Ta2Pd (P4/nmm), at 2 GPa
functional: DFT-PBEsol
mean density of states in a window of roughly ±0.2 eV centred on EF: 0.796 states/eV per atom

WTiC2 (R-3m, no. 166)
functional: r2SCAN+SOC
mean density of states in a window of roughly ±0.2 eV centred on EF: 0.297 states/eV per atom
mean Fermi speed: 6.167 10⁵ m/s

WFe4 (I4/mmm)
functional: r2SCAN+SOC
mean density of states in a window of roughly ±0.2 eV centred on EF: 0.636 states/eV per atom
highest spin moment of any atom: 2.725 μB
largest single-atom μ_orb (magnitude): 0.066 μB

WMo3C4 (Pmm2, no. 25)
functional: DFT-HSE06
mean density of states in a window of roughly ±0.2 eV centred on EF: 0.143 states/eV per atom

TaV3Ge2C2 (P3m1, no. 156)
functional: DFT-PBEsol
mean density of states in a window of roughly ±0.2 eV centred on EF: 0.560 states/eV per atom
G_VRH: 109.1 GPa
Hill-averaged Young's modulus: 277.7 GPa
C11: 315.2 GPa
C12: 131.9 GPa
C13: 159.4 GPa

TaNbAgNi (P4mm, no. 99)
functional: OFR2
mean density of states in a window of roughly ±0.2 eV centred on EF: 0.804 states/eV per atom
mean Fermi speed: 2.677 10⁵ m/s

fluorite-type cobalt disilicide (Fm-3m, no. 225), -1% [111] uniaxial strain
functional: r2SCAN-L
mean density of states in a window of roughly ±0.2 eV centred on EF: 0.344 states/eV per atom
mean Fermi speed: 7.394 10⁵ m/s
E(ε) − E(0): 1.120 meV/atom
uniaxial stress (+ tensile, − compressive): -2.632 GPa

W3Ta (P4/mmm, no. 123)
functional: DFT (LDA)
mean density of states in a window of roughly ±0.2 eV centred on EF: 0.369 states/eV per atom
mean Fermi speed: 8.076 10⁵ m/s

alpha-titanium
functional: DFT-r2SCAN
mean density of states in a window of roughly ±0.2 eV centred on EF: 0.934 states/eV per atom
mean Fermi speed: 3.111 10⁵ m/s
orientationally averaged unscreened plasma frequency: 3.907 eV
in-plane Drude plasma frequency: 3.849 eV
Drude ħω_p (c-axis component): 4.021 eV
direction-averaged ρλ: 12.03 10⁻¹⁶ Ω m²
experiment: plasma energy = 2.52 eV (Drude fit by eye to infrared optical constants)

SrSnC (P4/nmm)
functional: rVV10
mean density of states in a window of roughly ±0.2 eV centred on EF: 0.353 states/eV per atom

CaCuGe (P-6m2), on the lattice of SrCuGe
functional: mBEEF
mean density of states in a window of roughly ±0.2 eV centred on EF: 0.484 states/eV per atom
mean Fermi speed: 6.188 10⁵ m/s

FeCo2AlC (P4/mmm, no. 123), biaxially strained by -2% in the (100) plane
functional: DFT-HSE06
mean density of states in a window of roughly ±0.2 eV centred on EF: 0.071 states/eV per atom
spin polarisation in the vicinity of the Fermi level: 32.25 %
highest spin moment of any atom: 2.546 μB

Mn3Ge (Fm-3m, no. 225)
functional: DFT-HSE06
mean density of states in a window of roughly ±0.2 eV centred on EF: 0.542 states/eV per atom
spin polarisation in the vicinity of the Fermi level: -67.69 %
highest spin moment of any atom: 4.277 μB
experiment: Mn3Ge (P63/mmc): ordered moment = 2.2 μB (for Mn, give or take 0.1, at 10 K, by polarised neutron diffraction, on a single crystal)

NbRuIrCo (Pmmm, no. 47)
functional: DFT-HSE06
mean density of states in a window of roughly ±0.2 eV centred on EF: 0.467 states/eV per atom
mean Fermi speed: 5.956 10⁵ m/s

SrAlGa4 (P6/mmm, no. 191)
functional: AM05
remark: doubtful
mean density of states in a window of roughly ±0.2 eV centred on EF: 0.351 states/eV per atom

NbRh2Zn (P4/mmm, no. 123)
functional: optB86b-vdW
mean density of states in a window of roughly ±0.2 eV centred on EF: 0.776 states/eV per atom
mean Fermi speed: 4.974 10⁵ m/s

NbTi3N4 (Pmmm, no. 47)
functional: DFT-PBEsol
mean density of states in a window of roughly ±0.2 eV centred on EF: 0.397 states/eV per atom
G_VRH: 199.0 GPa
Hill-averaged Young's modulus: 491.5 GPa
Poisson's ratio νH in the Hill approximation: 0.235
longitudinal wave velocity of the polycrystalline aggregate: 9.540 km s⁻¹
polycrystalline transverse sound velocity: 5.614 km s⁻¹

Pt3Se2 (R32, no. 155)
functional: HSE03
mean density of states in a window of roughly ±0.2 eV centred on EF: 0.358 states/eV per atom

SrCuIn2Ge (I4mm, no. 107)
functional: DFT (LDA)
mean density of states in a window of roughly ±0.2 eV centred on EF: 0.256 states/eV per atom

In3AlNSb3 (Amm2), +1.5% shear strain between [010] and [001]
functional: DFT-HSE06
mean density of states in a window of roughly ±0.2 eV centred on EF: 0.148 states/eV per atom
E(ε) − E(0): 0.629 meV/atom
τ: 0.463 GPa

SnSi5 (P3m1, no. 156), using the GeSi5 cell parameters
functional: DFT (LDA)
mean density of states in a window of roughly ±0.2 eV centred on EF: 0.122 states/eV per atom

CaY2SnN (P4/mmm, no. 123)
functional: rSCAN
mean density of states in a window of roughly ±0.2 eV centred on EF: 0.396 states/eV per atom

platinum trifluoride (PtF3) (R-3c, no. 167)
functional: TPSS
mean density of states in a window of roughly ±0.2 eV centred on EF: 0.656 states/eV per atom

WPt2Cu (Pmmm, no. 47)
functional: HISS+SOC
mean density of states in a window of roughly ±0.2 eV centred on EF: 0.451 states/eV per atom
mean Fermi speed: 6.157 10⁵ m/s

LaPdAl (P-6m2)
functional: optB88-vdW
mean density of states in a window of roughly ±0.2 eV centred on EF: 0.865 states/eV per atom
mean Fermi speed: 4.125 10⁵ m/s

In2Ga3As4Bi (I-4m2, no. 119)
functional: DFT-r2SCAN
mean density of states in a window of roughly ±0.2 eV centred on EF: 0.062 states/eV per atom

GaBNSb (P3m1, no. 156), biaxially strained by +1.2% in the (0001) plane
functional: rSCAN
mean density of states in a window of roughly ±0.2 eV centred on EF: 0.117 states/eV per atom

ZrCuSn (P-6m2)
functional: DFT-r2SCAN
mean density of states in a window of roughly ±0.2 eV centred on EF: 0.408 states/eV per atom
orientationally averaged unscreened plasma frequency: 1.729 eV
in-plane Drude plasma frequency: 1.620 eV
Drude ħω_p (c-axis component): 1.929 eV
direction-averaged ρλ: 41.30 10⁻¹⁶ Ω m²
bulk resistivity × MFP, basal plane: 45.53 10⁻¹⁶ Ω m²

BaZnAlSi2 (I-4m2, no. 119)
functional: rev-vdW-DF2
mean density of states in a window of roughly ±0.2 eV centred on EF: 0.381 states/eV per atom

SnGe (P63mc), -1% uniaxial strain along [0001]
functional: DFT-HSE06
mean density of states in a window of roughly ±0.2 eV centred on EF: 0.011 states/eV per atom

TiRhCu (C2/c), +4.5% biaxial strain in the (010) plane
functional: r2SCAN+D3(BJ)-ATM
mean density of states in a window of roughly ±0.2 eV centred on EF: 0.506 states/eV per atom
E(ε) − E(0): 55.17 meV/atom
mean in-plane stress (negative in compression): 13.25 GPa

Ca2AuCu (P4/mmm, no. 123)
functional: optPBE-vdW
mean density of states in a window of roughly ±0.2 eV centred on EF: 0.729 states/eV per atom
mean Fermi speed: 5.899 10⁵ m/s